InAl2P3 (P3m1) by an optimally tuned hybrid with spin-orbit coupling -> computed energy gap 2.09 eV
α-NiMoO4 by r²SCAN+U -> theoretical density 4.92 g/cm^3, energy relative to the most stable decomposition products -61 meV per atom
potassium iron aluminum oxide (K2FeAlO4) (Pc) by PBE -> E_form -1.97 eV/atom
Fe-Be-Al compound FeBe4Al (F-43m), without spin polarization by r2SCAN -> theoretical density 3.73 g/cm^3, E_coh per atom 4.07 eV/atom, Fermi-level density of states 0.61 per eV per atom
manganese nickel arsenide (MnNiAs) (F-43m) by a learned potential, on a structure that the potential relaxed and DFT didn't -> volume of the MLFF-optimized structure without DFT optimization 14.76 Å3/atom, ΔEf with both energy and relaxation from an ML potential instead of DFT -0.375 eV/atom, ML-potential decomposition energy (negative if stable, structure relaxed by the potential and not by DFT) 36 meV per atom
Dy-Rh-In compound DyRh4In3 (P4/mmm) by r2SCAN -> volume 17.2 Å3/atom
barium strontium calcium phosphide (BaSrCaP2) (P3m1) by r²SCANh -> E_form -1.32 eV/atom
calcium cadmium sulfide (CaCdS2) (P4/mmm) by HSE06 -> computed minimum direct band gap 1.77 eV
MoB (I41/amd) by PBE -> theoretical density 8.53 g/cm^3, energy relative to the most stable decomposition products -101 meV per atom, E_coh per atom 6.79 eV/atom, Fermi-level density of states 0.33 per eV per atom; vs experimental value: density = 8.77 g/cm³ (α, tetragonal, theoretical density)
tin bromide (SnBr2) (Pnma) by r²SCAN+rVV10 -> E_form -0.82 eV/atom; vs experimental value: formation enthalpy = -63.6 kcal/mol (single crystal, 298 K)
LiEuOTe (P4/nmm) by r2SCAN -> E_form -2.09 eV/atom
potassium cobalt fluoride (KCoF4) (R3m) by HSE06 -> E_form -2.49 eV/atom
La(SO4)I (P-1), start: HSE06 by G0W0 from HSE06 -> minimum direct G0W0 band gap (HSE06 starting point) 5.41 eV, Eg^dir − Eg (HSE06+G0W0) 0.06 eV
cesium sodium zirconium fluoride (CsNaZrF6) (Cmc2_1) by r2SCAN -> volume 19.1 Å3/atom
Ca-Cu-In compound CaCu2In (Fm-3m) by r2SCAN -> computed energy gap 0.00 eV
Be3Mn2O5 (Cmc21) by r²SCAN+U+rVV10 -> magnetic moment 0.00 μB per atom
Y-Co-Ni compound Y2Co11Ni6 (R-3m) by r2SCAN -> computed energy gap 0.00 eV
niobium iron germanide (NbFeGe) (P-62m) by r2SCAN -> E_form -0.35 eV/atom
RbV2OTe2 (P4/mmm) by r2SCAN -> magnetic moment 0.00 μB per atom
Ba2OSe (Pmmn) by r2SCAN -> magnetic moment 0.00 μB per atom
Cs3AsO4 (Pmmn) by PBE -> computed energy gap 3.41 eV
ilmenite-type ZnSnO3 (R-3) by r2SCAN -> volume 11.4 Å3/atom
Ba(ClO4)2 (C2/m) by r2SCAN -> volume 13.9 Å3/atom; vs experimental value: Ba(ClO4)2 (Fddd): volume = 13.84 Å³/atom (298 K, diffraction)
Cs2Zn3TeS3 (Cc) by r²SCAN+rVV10 -> E_form -1.08 eV/atom
BaYCuCoO5 (P4/nmm) by r2SCAN -> maximum local magnetic moment 2.57 Bohr magnetons, Js 0.00 T, energy change from FM to the most stable non-FM ordering -22 meV per magnetic atom
NpNH (P4/nmm) by r2SCAN -> volume 13.4 Å3/atom
C15 YbNi2 by the Hubbard-I limit (on PBEsol, with multiplets scaled to measurement) -> f-ion valence in the Hubbard-I approximation 3, energy to transfer an electron from the valence band to the f shell (Hubbard-I) 0.7 eV
alpha-SnO by rev-vdW-DF2 -> magnetic moment 0.00 μB per atom
cadmium telluride (CdTe) by HSE06 -> computed energy gap 1.55 eV; vs experimental value: band gap = 1.44 eV (β, 300 K)
barium aluminum sulfide (Ba2Al6S11) (P1) by HSEsol -> computed minimum direct band gap 3.32 eV, theoretical density 3.07 g/cm^3, energy relative to the most stable decomposition products 73 meV per atom
lanthanum iron osmium nitride (La2FeOsN5) (P4/mmm) by r2SCAN -> E_form -0.70 eV/atom
Ba3BiO3Br3 (R3m) by DD-RSH-CAM with spin-orbit coupling -> computed lowest direct band-to-band transition energy minus band gap in DD-RSH-CAM 0.14 eV